First-principles data

| formula | space group | case | theory | remark | result | measured |
|---|---|---|---|---|---|---|
| AlLaTe2 | Pm | -1.2% strain applied along the [001] axis | r2SCAN+SOC | - | strain energy 1.279 meV per atom; uniaxial stress (+ tensile, − compressive) -1.145 GPa | - |
| In4Te3 | R-3m | - | DFT (LDA) | - | cell volume per atom 29 Å^3/atom | In4Te3 (Pnnm): volume 31.62 Å³/atom (diffraction) |
| Zn5CaO6 | P31m | - | DFT-HSE06 | - | calculated E_g 2.9 eV | - |
| Cd2MgS2Te | P3m1 | - | DFT-HSE06 | - | cell volume per atom 28 Å^3/atom | - |
| AuInTe4 | C2/m | - | HSEsol+SOC | - | calculated E_g 0.0 eV | - |
| CaPr2S3 | P-3m1 | - | DFT-PBEsol | - | cell volume per atom 23 Å^3/atom | - |
| Cd3PbTeSSe2 | Cm | - | HSEsol | - | calculated E_g (direct) 2.266 eV | - |
| HP1-silicon disulfide | - | +0.8% strain applied along the [010] axis | rVV10 | - | cell volume per atom 23 Å^3/atom | unstrained SiS2 (I-42d): volume 21.34 Å³/atom (diffraction) |
| r-boron nitride | - | +3% strain applied along the [11-20] axis | r2SCAN+rVV10 | - | average lateral strain -0.309 % | - |
| AgPtSc2 | P4/mmm | - | SCAN | - | cell volume per atom 18 Å^3/atom | - |
| Al2Ba | Fd-3m | - | DFT-r2SCAN | - | cell volume per atom 26 Å^3/atom | - |
| Cu2TeBr6 | R-3 | +1.2% strain applied along the [1-100] axis | rVV10 | - | softest optical mode frequency at q = 0 (negative if unstable) 41.86 1/cm | - |
| MnNb5 | Cmmm | - | DFT-PBEsol | - | softest optical mode frequency at q = 0 (negative if unstable) 127.8 1/cm | - |
| SnGe2 | P-3m1 | +0.5% biaxial strain in the (0001) plane | DFT-PBEsol | - | density of states N(E) averaged over approximately E_F ± 0.2 eV 0.063 states/eV per atom; strain energy 0.526 meV per atom; direction-averaged in-plane stress σ_ip (positive for tension) 0.615 GPa | - |
| orthorhombic perovskite lanthanum gallate | - | - | DFT-r2SCAN | - | unit-cell edge length a 5.501 Å; lattice parameter b 7.783 Å; unit-cell parameter c 5.522 Å; calculated density 7.210 g/cc; mean nearest-neighbor separation 2.066 Å; distance from gallium to the closest atom in its first coordination shell 1.977 Å | a = 3.89 Å (perovskite, on the paper's own axes), density 7.208 g/cm³ (perovskite, from unit-cell volume) |
| rutile ruthenium dioxide | - | - | MS1 | - | density of states N(E) averaged over approximately E_F ± 0.2 eV 0.433 states/eV per atom | - |
| RbNaCa2AsSb | P4mm | - | MGGAC | - | CBM effective mass 0.58 m0 | - |
| Al4Ag5Zn3 | Cm | - | SevenNet-l3i5 (machine-learned potential) | - | ΔH_f -0.1 eV atom⁻¹ | - |
| Al2Li2Se3Te | C2 | - | DFT-PBEsol | - | static dielectric constant κ 8 | - |
| MnHgSSe | Cm | - | TASK | not the ground state | calculated E_g 0.9 eV | - |
| V4TaZr | F-43m | - | PBEsol+DMFT | - | maximum long-time d-shell magnetic moment in the paramagnetic phase 0.287 μ_B; maximum short-time (τ = 0) d-shell moment 1.895 μ_B; mass enhancement m*/m 1.197 | - |
| Hg2CuTi-type CoTi2Si | - | - | DFT (LDA) | without LO-TO splitting | highest phonon wavenumber at q = 0 (without LO–TO splitting) 340 1/cm | - |
| Zr3AlC | Pm-3m | - | DFT-PBEsol | - | cell volume per atom 18 Å^3/atom | - |
| rhombohedral erbium oxyfluoride | - | - | MACE-MPA-0+D3(BJ) (machine-learned potential) | - | softest optical mode frequency at q = 0 (negative if unstable) 99.46 1/cm | - |
| MoVSi4C6 | P3m1 | - | DFT-PBEsol | - | density of states N(E) averaged over approximately E_F ± 0.4 eV 0.352 states/eV per atom; VRH shear modulus G 121.4 GPa; Young's modulus E in the Hill approximation 307.7 GPa; C11 425.4 GPa; C12 134.3 GPa; C13 102.1 GPa | - |
| Bi2AgCuO4 | C2/m | - | PBEsol0 | - | polycrystalline shear wave velocity 1.592 km s⁻¹; θ_D from elastic constants 206.6 K | - |
| V2Al | Cmcm | +3% biaxial strain in the (010) plane, other dimensions held | DFT-PBEsol | without LO-TO splitting | highest phonon wavenumber at q = 0 (without LO–TO splitting) 356 1/cm | - |
| Nb2Pd | I4/mcm | - | DFT-PBEsol | without LO-TO splitting | highest phonon wavenumber at q = 0 (without LO–TO splitting) 308 1/cm | - |
| ruthenium tetroxide | I-42m | external pressure of 3 GPa | DFT (LDA) | without LO-TO splitting | highest phonon wavenumber at q = 0 (without LO–TO splitting) 971 1/cm | - |
| beta-yttrium disilicate | - | under biaxial strain of -1% in the (001) plane | DFT-r2SCAN | - | softest optical mode frequency at q = 0 (negative if unstable) 113.5 1/cm; average high-frequency dielectric constant 3.059; n_avg (long-wavelength limit, mean over directions) 1.749 | unstrained Y2Si2O7 (phase not stated): refractive index 1.738 (at 589 nm, middle principal value) |
| HfAg5 | P4/mmm | +2% biaxial strain in the (001) plane, other dimensions held | DFT-r2SCAN | without LO-TO splitting | highest phonon wavenumber at q = 0 (without LO–TO splitting) 148 1/cm | - |
| AlVZnO4 | Imma | - | AM05+U | doubtful: the run may have ended in a false, metastable or unconverged electronic or spin state | density of states N(E) averaged over approximately E_F ± 0.4 eV 0.237 states/eV per atom; spin polarization ratio near the Fermi energy 100 % | - |